{"compound": "WCl4", "space_group": "C2/m", "method": "PBE+U", "magnetic moment per atom [μB per atom]": 0.40}
{"compound": "antifluorite Be2B", "measured": "bulk modulus 124 GPa (298 K, adiabatic)", "method": "vdW-DF-cx", "bulk modulus [GPa]": 142}
{"compound": "zircon-type YVO4", "measured": "highest zone-centre phonon 890 cm⁻¹ (spontaneous Raman)", "method": "PET-OMAD, harmonic, on a structure that the potential relaxed and DFT didn't", "remark": "without LO-TO splitting", "highest optical phonon frequency at Γ [cm⁻¹]": 889}
{"compound": "ulexite (NaCaB5O6(OH)6·5H2O)", "method": "r²SCAN", "calculated band gap [eV]": 5.85}
{"compound": "L12 ZrRh3", "measured": "volume 15.06 Å³/atom (diffraction)", "method": "rev-vdW-DF2", "volume per atom [Å³ per atom]": 15.2}
{"compound": "CTGS (Ca3Ga3TaSi2O14)", "method": "r2SCANh", "calculated minimum direct band gap [eV]": 5.81}
{"compound": "Gd(NO3)(OH)2", "space_group": "#4", "method": "GGA-PBE", "remark": "in its own antiferromagnetic order", "magnetic moment per atom [μB per atom]": 0.00}
{"compound": "Cr2O3", "space_group": "R-3c", "measured": "electronic permittivity 6.5 (from n squared)", "method": "PBE0", "high-frequency dielectric constant ε_∞": 5.21}
{"compound": "cubic NiO", "system": "cell and ions relaxed in r2SCAN+U", "measured": "refractive index 2.37 (293 K), size of the birefringence 0.003 (at 590 nm, thin layer, single antiferromagnetic domain below Néel temperature, optic axis [111], approximate)", "method": "r2SCAN+U with independent particles and HSE06's gap, at 589 nm", "optical refractive index": 2.25, "birefringence": 0.00147}
{"compound": "KTP-type KTiO(AsO4)", "measured": "optical gap 3.15 eV (along c, polarized transmission)", "method": "r2SCAN0", "calculated minimum direct band gap [eV]": 6.09}
{"compound": "Mn2ZnAs2", "space_group": "#164", "system": "structure relaxed at the r²SCAN level", "method": "r2SCAN with independent particles and HSE06's gap, where absorption reaches 1 per μm", "remark": "by direct transitions alone, 0.18 eV above the indirect gap", "calculated optical band gap [eV]": 1.26}
{"compound": "fluorite-type TiH2", "measured": "formation enthalpy -144.4 kJ/mol (powder, experimental value quoted from a compilation)", "method": "BEEF-vdW, with its ensemble's spread", "formation energy per atom [eV per atom]": -0.39}